DFT results

Q: What does HSE06 hybrid DFT give for the (010) surface plane of Cs₂LiSb (cesium lithium antimonide) (Cmcm, no. 63) (21.8 Å thin film)?
A: The calculated minimum direct energy gap is 0.629 eV.

Task: estimate the HSE06 hybrid DFT result for the (010) surface of Mg2Pb2Se3Te (P1) (8.3 Å film).
Answer: calculated minimum direct energy gap 2.094 eV

Q: What does HISS give for a sodium cyanamide(010) slab (C2/m, no. 12) (9.9 Å thin film)?
A: The calculated minimum direct energy gap is 4.440 eV.

When bulk InGaP2 (alloy, F-43m) is measured, the band gap is 1.9 eV (295 K).
Q: What does HSE06 hybrid DFT give for the (010) surface of InGaP2 (Cm) (6.0 Å film)?
A: The calculated minimum direct energy gap is 1.392 eV.

Q: What does DFT-LDA give for a 2D sheet of Pt₅Se₉Te (Cm, no. 8) (1 ML)?
A: The calculated minimum direct energy gap is 1.040 eV.

Task: estimate the HISS result for a sheet of In2ZrI6 (R-3) (1 layer).
Answer: calculated minimum direct energy gap 2.272 eV

Q: What does HSE06 hybrid DFT give for a double perovskite MgLa₂PtO₆(010) slab (11.3 Å thin film)?
A: The calculated minimum direct energy gap is 2.045 eV.

Task: estimate the DFT (PBEsol) result for the (001) surface of YAgS2 (C2/m) (12.2 Å film).
Answer: calculated minimum direct energy gap 1.056 eV

Task: estimate the HSE06 hybrid DFT result for the (010) surface of Si2GeSn (Fmm2) (19.4 Å film, hydrogen-capped).
Answer: calculated minimum direct energy gap 1.026 eV

Q: What does GW (G₀W₀@PBEsol) give for the (110) surface of B2CS (I-42d) (10.2 Å film)?
A: The calculated minimum direct energy gap is 2.178 eV.

Task: estimate the r2SCAN+D3(BJ) result for In₂PSb (I-42d, no. 122).
Answer: calculated minimum direct energy gap 0.506 eV

Q: What does HSE06 hybrid DFT give for Cd₂GeSe₄ (I-42m, no. 121)?
A: The calculated minimum direct energy gap is 2.365 eV.